* CsSCN in Pnma: LDA compressional wave velocity vp 2.83 km s⁻¹, transverse speed of sound 1.31 km s⁻¹, characteristic Debye temperature Θ 146 K; vs experimental value: Debye temperature = 132 K (from elastic constants, from room-temperature ultrasonic elastic constants)
* 1T-ZrSe2 in P-3m1: r2SCAN+rVV10 (remark: the highest of several in any direction) LO(Γ) frequency 264 cm-1
* In(OH)3 in R-3, no. 148, single point on the r2SCAN geometry: DD-r2SCANH with spin-orbit coupling calculated E_gap 6.48 eV; vs experimental value: In(OH)3 (Im-3): band gap = 5.17 eV
* NaLiHSiB3O8 in P2_1/c, no. 14: rev-vdW-DF2 E_form -2.44 eV per atom
* OsGe2 in C2/m, no. 12: r2SCAN0 unit-cell parameter a 8.927 Å, lattice constant b 3.074 Å, lattice parameter c 7.665 Å, crystallographic angle β 119.19 °
* rhombohedral perovskite CsGeI3: r²SCAN E_form -0.94 eV per atom
* AlB2-type LuB2 in P6/mmm, no. 191: r²SCAN V/N 11.1 Å³/atom; vs experimental value: volume = 11.26 Å³/atom (diffraction)
* rock-salt EuTe in Fm-3m: RPBE C33 73.1 GPa, C44 15.1 GPa, C66 15.1 GPa; vs experimental value: C44 = 16.3 GPa (77.6 K)
* Heusler Co2TiSi: rVV10 μ_spin(Co) 1.02 μB, μ_spin(Ti) 0.01 μB
* ZrSe3 in P2_1/m, no. 11, based on the r²SCAN-rVV10 crystal structure: LC-ωPBE calculated smallest direct band-gap energy Eg,dir 5.91 eV
* huebnerite MnWO4: r2SCANh calculated smallest direct band-gap energy Eg,dir 3.06 eV
* H3PO4 in P2_1/c, no. 14: PBEsol unit-cell parameter a 5.935 Å, lattice constant b 4.717 Å, lattice parameter c 12.114 Å, crystallographic angle β 97.90 °
* LaNiO2 in P4/mmm: PBEsol rigidity modulus μ of the isotropic aggregate 73.4 GPa, effective isotropic Young modulus Y 192 GPa, polycrystalline Poisson's ratio ν 0.307, C11 324 GPa, C12 133 GPa, C13 85.5 GPa
* CoBr2 in P-3m1: PBEsol, Reuss's bound, as under hydrostatic pressure bulk elastic modulus 8 GPa; vs experimental value: bulk modulus = 24.9 GPa
* inyoite (CaB3O3(OH)5·4H2O): r2SCAN+rVV10, Reuss's bound at 300 K bulk elastic modulus 30 GPa
* 1T-TiSe2 in P-3m1, no. 164: revTPSS rigidity modulus μ of the isotropic aggregate 22.6 GPa, effective isotropic Young modulus Y 52.9 GPa, polycrystalline Poisson's ratio ν 0.171, C11 109 GPa, C12 21.0 GPa, C13 6.5 GPa; vs experimental value: C11 = 120 GPa (trigonal, single crystal, inelastic neutron scattering), C12 = 42 GPa (trigonal, single crystal, inelastic neutron scattering)